First-principles data

Calculations on Cu4O(PO4)2 (Pnma, no. 62) with r²SCAN+U (remark: the magnetic order is undecided) yield a largest site-resolved magnetic moment of 0.73 μB, a magnetization of 0.07 T and an E(lowest non-FM order) − E(FM) of -9 meV per magnetic atom. Calculations on Mn2VGa (Fm-3m, no. 225) with r2SCAN meta-GGA yield a largest site-resolved magnetic moment of 3.38 μB, a magnetization of 0.93 T and an absolute DOS spin polarization at E_F of 5 %. As measured, it has an ordered moment of 1.28 μB (for Mn, with roughly 8% anti-site disorder, at 6 K, by neutron diffraction) and a saturation moment per atom of 0.45 μB (polycrystal, 5 K, SQUID VSM magnetisation). Calculations on In2V2O7 (C2/m, no. 12) with r²SCAN+U (remark: the magnetic order is undecided) yield a largest site-resolved magnetic moment of 0.87 μB, a magnetization of 0.16 T and an E(lowest non-FM order) − E(FM) of 0.0 meV per magnetic atom. With r2SCAN meta-GGA, we obtain for CrThN2 (P4/mmm, no. 123) a largest site-resolved magnetic moment of 2.08 μB, a magnetization of 0.00 T, an absolute DOS spin polarization at E_F of 0.00 % and an E(lowest non-FM order) − E(FM) of -220 meV per magnetic atom.